Calculated properties

Compound; Space group; System; Theory; Result; expt.
InNaPH; P63mc; -; DFT-r2SCAN; volume 20.0 Å³/atom; -
CrB3; R-3m; -; DFT-PBEsol; calculated band gap 0.00 eV; -
ordered LiIn0.5Al0.5S0.5Se1.5; P1; -; PBE0; calculated direct band gap 4.030 eV; -
Ag2HgSnSSe3; Cm; -; LMBJ; electron effective mass m* 0.09 m0; -
C2H3CuClN; P21/m; at the lattice parameters of C2H3AuClN; r2SCAN+D3(BJ); "strong-absorption onset (α = 10 μm⁻¹) 3.622 eV; reflectance at 589 nm 9.513 %; n(589 nm) 1.892; k (589 nm) 0.000; n(193 nm) 1.778; k (193 nm) 0.241"; -
AuAgBa2Te2F2; P-4m2; -; DFT-PBEsol; harmonic average of the effective mass of holes over crystal directions 0.395 m0; -
CuAlTe2; Pmm2; -; GW (G₀W₀@r2SCAN); calculated band gap 1.54 eV; CuAlTe2 (I-42d): band gap = 2.18 eV (single crystal, 80 K, absorption edge from transmission and reflection)
VS2; Pa-3; -; DFT-r2SCAN; net spin moment 1.00 μB/atom; -
Zn4AuCuPt2La2; P-4m2; -; mBEEF; N(E) within ~0.2 eV of EF 0.534 states/eV per atom; -
CoZrAs; P4/nmm; -; DFT-PBEsol; volume 17.3 Å³/atom; -
Al6Pt3Ni2Co; Pm; at the lattice parameters of CoNi2Cu3Al6; DFT-r2SCAN; "mean nearest-neighbor separation 2.463 Å; avg. NN distance at the Pt site (14 neighbors) 2.705 Å"; -
SnSeTe; C2/m; -; rVV10; formation energy per atom -0.18 eV/atom; -